orthorhombic GaK<sub>7</sub>As<sub>2</sub> [Immm, orthorhombic], wavelength: 555, thickness: 200 by r²SCAN -> redness a* 14, yellowness b* -7, chroma C* 16, share of sunlight that a flat surface absorbs 65 %, transmittance of daylight through a film 200 nm thick 6 %, width of the hyperbolic range of photon energy 0.00 eV
rhombohedral FeBeZn<sub>2</sub>Si<sub>2</sub>O<sub>8</sub> [R3, rhombohedral] by r2SCAN+U, at 300 K with vibrations -> volume at 300 K with vibrations by r2SCAN+U 11.57 Å³ per atom
PoO(SeO3) [Pmc21] by r²SCAN -> electronic permittivity by r2SCAN 4.95
(221) cubic AlCu<sub>3</sub>Li<sub>7</sub>Ge<sub>4</sub> surface [P-43m, cubic] by r2SCAN+rVV10 -> surface energy 1.08 J/m²
hexagonal AuSr<sub>2</sub>Si<sub>3</sub> [P6/mmm, hexagonal] by revTPSS -> formation energy -0.62 eV per atom
trigonal CdGe<sub>2</sub>As<sub>2</sub>Cl<sub>2</sub> [P-3m1, trigonal] by r2SCANh -> volume 26.0 Å³ per atom
triclinic Sc<sub>2</sub>Y<sub>2</sub>Te<sub>3</sub>Se<sub>2</sub>S<sub>2</sub> [P-1, triclinic] by r2SCANh -> magnetic moment 0.00 μB per atom
rhombohedral CrKr<sub>2</sub>F<sub>10</sub> [R-3m, rhombohedral] by r2SCAN with spin-orbit coupling -> share of Rashba's pattern in the conduction edge's spins in r2SCAN 0.00 %, valley splitting of the valence edge in r2SCAN 0.000 meV
orthorhombic Be<sub>2</sub>SrSi<sub>2</sub>O<sub>7</sub> [Pmn2<sub>1</sub>, orthorhombic] by r²SCAN -> volume 10.7 Å³ per atom
hexachlorobenzene (C<sub>6</sub>Cl<sub>6</sub>) by HSE06+D3 -> theoretical least direct gap 4.54 eV, density 2.11 g/cm³, energy above competing phases 71 meV/atom
cubic Bi<sub>2</sub>Y<sub>7</sub>CaSe<sub>6</sub> [Fm-3m, cubic] by r2SCAN+rVV10 -> shear modulus 42 GPa, Young's modulus 106 GPa
Cu2Be13Te14 [P2221] by r2SCAN+rVV10 -> magnetic moment 0.00 μB per atom
CaZnBr4 [Pnma] by r2SCAN+rVV10 -> magnetic moment 0.00 μB per atom
(221) cubic Co<sub>2</sub>LaCaH<sub>6</sub> surface [Fm-3m, cubic] by r²SCAN -> work function 2.43 eV
(110) cubic AlPtLi<sub>2</sub> surface [F-43m, cubic] by r²SCAN -> surface energy 1.11 J/m²
tetragonal BeCuSe<sub>2</sub> [P-4m2, tetragonal], spin-orbit: if heavy by phonons alone in r2SCAN, at 300 K -> phonon-limited resistivity at 300 K in r2SCAN, with any correction for spin-orbit coupling 33.75 μΩ cm, mean free path of electrons at 300 K in r2SCAN, with any correction for spin-orbit coupling 6.3 nm
trigonal Ca<sub>2</sub>BaTe<sub>3</sub> [P-3m1, trigonal] by evGW0 -> theoretical band gap 3.15 eV
monoclinic ordered MgSnAs<sub>0.5</sub>P<sub>1.5</sub> [C2, monoclinic] by Boltzmann equation in r2SCAN+rVV10 -> share of the lattice thermal conductivity that is tunnelling between modes at 300 K by the Boltzmann equation in r2SCAN 0.51 %, ratio of the best direction's lattice thermal conductivity to the worst's at 300 K by the Boltzmann equation in r2SCAN 1.26, lattice thermal conductivity in its worst direction at 300 K by the Boltzmann equation in r2SCAN 12.76 W/(m K), mean width of the phonons, as a share of their frequency, at 300 K by the Boltzmann equation in r2SCAN 0.81 %, mean lattice thermal conductivity at 300 K by the Boltzmann equation in r2SCAN 14.25 W/(m K)
t-ZrO<sub>2</sub>, window: 120 400 by HSE06 -> strongest Raman line between 120 and 400 cm⁻¹ in HSE06 293 cm⁻¹, scattering efficiency of the strongest Raman line between 120 and 400 cm⁻¹ in HSE06 250.9 10⁻⁹ per cm and steradian, scattering efficiency of all the Raman lines between 120 and 400 cm⁻¹, longitudinal ones aside, in HSE06 331.7 10⁻⁹ per cm and steradian, share of the strongest Raman line between 120 and 400 cm⁻¹ in the spectrum's area, in HSE06 48 %, highest vibration at Γ, without the longitudinal shift, in HSE06 660 cm⁻¹; vs measured: highest zone-centre phonon = 648 cm⁻¹ (tetragonal, powder, Raman spectroscopy)
Ca3Bi2O8 [I41/a], (211) surface by r²SCAN -> surface energy 0.87 J/m²
Tl2GeS4 [P21/c] by r2SCAN+rVV10 -> theoretical least direct gap 2.15 eV
BeSiP2 [I-42d] by r²SCAN -> lattice thermal conductivity in its best direction at 300 K by the Boltzmann equation in r2SCAN 131.02 W/(m K)
tetragonal HfO<sub>2</sub> [I4<sub>1</sub>/amd, tetragonal], temperature: 300, grain: 20 by Boltzmann equation in PET-MAD, on a structure that the potential relaxed and DFT didn't -> mean lattice thermal conductivity at 300 K by the Boltzmann equation in a learned potential 13.44 W/(m K), lattice thermal conductivity in its best direction at 300 K by the Boltzmann equation in a learned potential 16.22 W/(m K), lattice thermal conductivity in its worst direction at 300 K by the Boltzmann equation in a learned potential 7.87 W/(m K), ratio of the best direction's lattice thermal conductivity to the worst's at 300 K by the Boltzmann equation in a learned potential 2.06, mean lattice thermal conductivity with one isotope of each element at 300 K by the Boltzmann equation in a learned potential 13.48 W/(m K), mean width of the phonons, as a share of their frequency, at 300 K by the Boltzmann equation in a learned potential 1.70 %; vs measured: HfO2 (phase not stated): thermal conductivity = 1.7 W/(m K) (298 K, typical insulator ceramic, specific gravity 9.0)
tetragonal Al<sub>4</sub>IrOs<sub>2</sub> [I4/mmm, tetragonal] by r²SCAN -> magnetic moment 0.00 μB per atom
TiSi2-type TiGe<sub>2</sub> by PBEsol -> volume 15.5 Å³ per atom; vs measured: volume = 15.97 Å³/atom (diffraction)
Ca4SnTe5 [C2/m] by r²SCAN -> magnetic moment 0.00 μB per atom
monoclinic Ti<sub>7</sub>Be<sub>4</sub>PbBa<sub>7</sub>O<sub>26</sub> [Cm, monoclinic] by r²SCAN -> theoretical band gap 2.63 eV
tetragonal Zn<sub>3</sub>Y<sub>2</sub>Pr<sub>2</sub>Ca [P4/mmm, tetragonal] by r²SCAN -> bulk modulus 41 GPa
BeZn2SnP2Te2 [P-4m2], (114) surface by r2SCAN+rVV10 -> ionization energy 5.42 eV
orthorhombic Zr<sub>3</sub>Li<sub>2</sub>NaSe<sub>4</sub>S<sub>2</sub> [Fddd, orthorhombic] by r2SCAN, from the optical spectrum -> plasma energy of the free electrons 3.39 eV
monoclinic ordered Cs<sub>0.5</sub>K<sub>0.5</sub>SbS<sub>2</sub> [C2, monoclinic], temperature: 600, bands: hse06, doping: 21 by r2SCAN's bands fitted to HSE06's (with spin-orbit coupling) -> band gap of the bands used, in HSE06 with spin-orbit coupling, negative for an overlap 2.39 eV
trigonal Th<sub>2</sub>PbO<sub>2</sub> [P-3m1, trigonal] by r2SCAN, with independent particles -> film's extinction coefficient k at 365 nm 1.68, film's refractive index n at 365 nm 2.22